DFT results

* C6Cl2N2S4 [P21/c], at 6 GPa: r2SCAN+D3(BJ)-ATM volume 14 Å³ per atom [experiment: C6Cl2N2S4 (P21/c) at ambient pressure: volume 16.90 Å³/atom (293 K, diffraction)]
* AsTe [#225], -1% uniaxial deformation along [001]: OFR2 volume 25 Å³ per atom
* ordered Hf0.5Ti2.5Ge2 [#83]: PET-OMat-S (machine-learned potential) volume 17 Å³ per atom
* ZnGa2S2TeSe [#1]: DFT-HSE06 volume 24 Å³ per atom
* ordered Ba0.5Ca0.5Te [#123]: DFT-HSE06 volume 39 Å³ per atom
* Y4TiP5 [#87]: PET-OMat-S (machine-learned potential) volume 21 Å³ per atom
* BeCdZnSe3 [Imm2], -3.6% uniaxial strain along [010]: DFT-HSE06 volume 22 Å³ per atom
* K2Sn4SeS7 [P1], +2% biaxial strain in the (010) plane: DFT-HSE06 volume 32 Å³ per atom